Simulation summary

[r2SCAN] TlBaVO4 [Pnma]: average volume per atom = 17 Å³ per atom [experiment: volume 17.25 Å³/atom (diffraction)]
[r2SCAN+rVV10] C4H4Br2O4 [#14]: average volume per atom = 12 Å³ per atom [experiment: volume 13.29 Å³/atom (173 K, diffraction)]
[r2SCAN] YAgGa [Imm2]: average volume per atom = 21 Å³ per atom
[r2SCAN] VCo6Ga5 [Cmmm]: average volume per atom = 12 Å³ per atom